Simulation summary

Crystal  Symmetry  System  Method  Calculated band gap [eV]  observed
mercury sulfide  Pnma, No. 62  -  HSE06+D3  2.70  HgS (P3121): band gap = 2.0 eV (red form)
SnS2O8  C2/m  at 3 GPa  DD-RSH-CAM  7.17  -
Ga₂Mn₂S₅  P6₃/mmc, No. 194  constrained to the Co₂Ga₂S₅ lattice  rev-vdW-DF2  0.00  unstrained Ga2Mn2S5 (P-3m1): band gap = 1.58 eV (powder, diffuse reflectance)
Hf₂Ni₂Si₆TaW  Cm, No. 8  -  GGA-PBEsol  0.00  -